At the DFT (PBEsol) level, Pt2AuPd5 in I4/mmm, #139 shows a volume of 15 Å³/atom.

At the r2SCAN meta-GGA level, Ta8AgAu3 in P1, #1 shows a volume of 18 Å³/atom.

At the DFT (PBEsol) level, TaPt5 in Cmmm, #65 shows a volume of 15 Å³/atom.

At the DFT (PBEsol) level, Sc2Hf2N3 in C2/m shows a volume of 13 Å³/atom.

According to EAM (force field), TiCu3 in Pmmn has a volume of 13 Å³/atom.

At the DFT (PBEsol) level, Rb2WClI2Br3 in Fmm2, #42 shows a volume of 33 Å³/atom.

At the r2SCAN meta-GGA level, YIr4Ge6 in I-42m, #121 shows a volume of 18 Å³/atom.

According to r2SCAN meta-GGA, Zr2Zn3Al2Sn in F222 has a volume of 17 Å³/atom.

At the SOGGA11-X level, Ga4Ge2SeS in I-4 shows a volume of 23 Å³/atom.

According to SevenNet-l3i5 (machine-learned potential), corundum-type Ti2O3 in R-3c has a volume of 11 Å³/atom. Experiment gives Ti2O3 (R-3c) a volume of 10.44 Å³/atom (diffraction).

According to r2SCAN+D3(BJ), α-sodium monouranate has a volume of 14 Å³/atom. Measurements on Na2UO4 (Pccn) find a volume of 14.49 Å³/atom (diffraction).

At the HSE06+D3(BJ) level, HfZr2S2Te3Se in Cm shows a volume of 26 Å³/atom.

At the r2SCAN+SOC level, La4InGa2 in R-3m, #166 shows a volume of 31 Å³/atom.

According to DFT (PBEsol), brannerite-type zinc metavanadate in C2/m, #12 has a volume of 11 Å³/atom. Measurements on ZnV2O6 (C2) find a volume of 11.07 Å³/atom (diffraction).

According to DFT (PBEsol), KICl2 (potassium dichloroiodate(I)) in C2/c, #15 has a volume of 37 Å³/atom. In experiments on KICl2 (P21/c), the volume is 33.47 Å³/atom (diffraction).

At the DFT (PBEsol) level, MgGaAs in C2, #5 shows a volume of 22 Å³/atom.

At the MACE-MPA-0 (machine-learned potential) level, Sc4Mn4SiGe3 in Pm, #6 (remark: not the ground state) shows a volume of 17 Å³/atom.

At the rMS-RPBEl level, Mg2CdY3Au2Ag in Amm2 shows a volume of 23 Å³/atom.

At the DFT (PBEsol) level, Ta6Mo2W3Co in Immm, #71 shows a volume of 16 Å³/atom.

At the SevenNet-0 (machine-learned potential) level, IrGe in P2_13, #198 shows a volume of 15 Å³/atom. As measured, IrGe (Pnma) has a volume of 15.37 Å³/atom (diffraction).

According to SCAN+rVV10, Zr2SiGeO8 in I-4m2, #119 has a volume of 11 Å³/atom.

According to DFT (PBEsol), In3GaSe4Te4 in P1, #1 has a volume of 29 Å³/atom.

At the DFT (PBEsol) level, Fe2Rh8Zn2Sn3Pb in I4/mmm shows a volume of 15 Å³/atom.

At the DFT (PBEsol) level, Ti4CrAlN2 in P-6m2, #187 shows a volume of 12 Å³/atom.

At the PET-MAD-S 1.6 (machine-learned potential) level, Pd4Bi4TeSe3 in R3, #146 shows a volume of 24 Å³/atom.

At the DFT (PBEsol) level, VWIr2 in Imma shows a volume of 14 Å³/atom.

At the r2SCAN meta-GGA level, Ni2Zn2Ge in P-3m1, #164 shows a volume of 13 Å³/atom.

According to r2SCAN+D3(BJ), YSc2N3 in Cmcm has a volume of 14 Å³/atom.

At the vdW-DF level, In7GaSe8 in R3m, #160 shows a volume of 33 Å³/atom.

According to r2SCAN meta-GGA, CsPbI3 (cesium lead triiodide) in Cmcm, #63 has a volume of 47 Å³/atom. When CsPbI3 (Pnma) is measured, the volume is 47.46 Å³/atom (295 K, diffraction).

According to PET-OMat-S (machine-learned potential), Y5NiAu4 in P4/mmm, #123 has a volume of 23 Å³/atom.

According to DFT (PBEsol), InBi (indium bismuthide) in P2/m, #10 has a volume of 29 Å³/atom. When InBi (P4/nmm) is measured, the volume is 29.88 Å³/atom (diffraction).